DFT results

When Sb2O3 (space group Pccn) (+0.5% biaxial strain in the (010) plane) is calculated with PBEsol, the mean atomic volume is 17 A^3/atom. Experimentally, unstrained Sb2O3 (Pccn) has a volume of 16.50 Å³/atom (diffraction).